| compound | symmetry | system | method | remark | result | experiment |
|---|---|---|---|---|---|---|
| CoGe4 | Ccce | - | PBEsol | - | density of states within about 0.4 eV of the Fermi level 0.337 states/eV per atom; shear modulus (Hill average) 57.80 GPa; Young's modulus (Hill average) 143.8 GPa; highest zone-centre vibration of the computed cell 260.6 cm⁻¹; Poisson's ratio (Hill average) 0.244; longitudinal speed of sound in a polycrystal 4.822 km/s | - |
| PbB2SiO6 | R-3 | - | PBEsol | - | elastic constant C13 96.25 GPa; elastic constant C33 140.2 GPa; elastic constant C44 42.85 GPa; Poisson's ratio (Hill average) 0.300; longitudinal speed of sound in a polycrystal 6.380 km/s; transverse speed of sound in a polycrystal 3.411 km/s | - |
| molybdenum oxide (MoO3) | P4/ncc | - | rev-vdW-DF2 | - | volume 14 Å³/atom | MoO3 (Pnma): volume 12.69 Å³/atom (diffraction) |
| rhodium gallium sulfide (RhGaS) | Pmn21 | - | r2SCAN | doubtful | hole mass (harmonic mean over directions) 0.443 m_e | - |
| half-Heusler ZnLiAs | - | at 1.5 GPa | GLLB-SC | - | computed smallest direct gap 1.367 eV | ZnLiAs (F-43m) at ambient pressure: band gap 1.5 eV (direct) |
| cesium rubidium lithium iodide (CsRbLi3I5) | Cm | - | WC | - | energy of formation -1.6 eV/atom | - |
| sodium silver lithium antimonide (NaAgLiSb) | P63mc | -1% biaxial strain in the (0001) plane | HSE06 | - | computed band gap 0.3 eV | - |
| tin lead germanide (SnPbGe4) | Imm2 | - | vdW-DF-cx | - | lowest optical phonon at the zone centre (negative if imaginary) 29.02 cm⁻¹ | - |
| HfNb5 intermetallic | Cmmm | at 7.5 GPa | MACE-MPA-0 (machine-learned potential) | - | volume 18 Å³/atom | - |
| Ag4C2S3O3 | Pm | - | r2SCAN | - | density 4.609 g/cm³; mean distance to the nearest neighbour 1.758 Å; lattice constant a 4.233 Å; lattice constant b 10.72 Å; lattice constant c 4.852 Å; β of the conventional cell 101.3 ° | - |
| Ti6InSn intermetallic | P-6m2 | - | PBEsol | without LO-TO splitting | top optical phonon 272 cm-1 | - |
| IrCu3 intermetallic | Pmmm | on the lattice of IrRh3 | WC | - | density of states within about 0.2 eV of the Fermi level 0.928 states/eV per atom; mean Fermi velocity 3.422 10⁵ m/s | - |
| magnesium cadmium mercury telluride (Mg3Cd2HgTe6) | P3m1 | - | HSE06 | - | computed smallest direct gap 1.343 eV | - |
| SnZr2S2Se4 | P3m1 | - | HSE06+D3(BJ) | - | volume 23 Å³/atom | - |
| magnesium cadmium zinc telluride (MgCd2Zn3Te6) | P3m1 | - | HSE06 | - | computed smallest direct gap 1.776 eV | - |
| sodium lithium indium oxide (Na2Li3InO4) | C2 | - | HSE06 | - | energy of formation -1.5 eV/atom | - |
| ScAgAlSn intermetallic | Pmmm | - | HSE06 | - | computed band gap 0.0 eV | - |
| LaAlCO | P63mc | - | r2SCAN | - | volume 15 Å³/atom | - |
| Au2MgSiTe4 | I-42m | - | optB88-vdW | - | volume 32 Å³/atom | - |
| tin telluride (SnTe2) | R-3m | on the lattice of ZrTe2 | r2SCAN+D3(BJ) | - | density of states within about 0.2 eV of the Fermi level 0.394 states/eV per atom | - |
| Y4Cu2LiAgC2 | I4/mmm | - | HSE06 | - | volume 19 Å³/atom | - |
| KTlSr2Br6 | R3 | - | PET-MAD-S 1.6 (machine-learned potential) | - | volume 39 Å³/atom | - |
| MgLuAu2Zn2 intermetallic | P-3m1 | - | r2SCAN | - | resistivity times mean free path, ρλ (along c) 12.23 10⁻¹⁶ Ω m² | - |
| TiVMoCu intermetallic | F-43m | - | PBEsol | - | volume 14 Å³/atom | - |
| cesium lithium magnesium oxide (CsLiMgO2) | C2/m | - | r2SCAN+D3(BJ)-ATM | - | mean electronic relative permittivity 3.251; long-wavelength refractive index (mean over directions) 1.803 | - |
| SiGe | P-6m2 | - | PET-OMAD-S (machine-learned potential) | - | shear modulus (Hill average) 46.28 GPa; Young's modulus (Hill average) 115.2 GPa; energy relative to the zinc blende structure 2.09 meV/atom; Poisson's ratio (Hill average) 0.245; Vickers hardness (empirical estimate) 6.989 GPa; longitudinal speed of sound in a polycrystal 5.897 km/s | - |
| HgZn4S3Se2 | R3m | - | r2SCAN | - | lowest optical phonon at the zone centre (negative if imaginary) 22.40 cm⁻¹ | - |
| rubidium magnesium cesium fluoride (RbMgCsF4) | I4mm | - | r2SCAN | - | static permittivity 6 | - |
| tin bromide (SnBr4) | I-42m | - | HSE06+D3 | - | volume 41 Å³/atom | SnBr4 (P21/c): volume 38.96 Å³/atom (diffraction) |
| SrMgZnGa2 intermetallic | I-4m2 | - | vdW-DF3-opt1 | - | volume 21 Å³/atom | - |
| HfSeH2 | Pmn21 | -2% uniaxial strain along [100] | r2SCAN | - | energy relative to the unstrained cell 3.431 meV/atom; uniaxial stress, positive in tension -4.666 GPa | - |
| Ga3InAsSb3 | R3m | -3% biaxial strain in the (0001) plane | r2SCAN | - | density of states within about 0.2 eV of the Fermi level 0.042 states/eV per atom; energy relative to the unstrained cell 19.91 meV/atom; mean in-plane stress, positive in tension -3.873 GPa | - |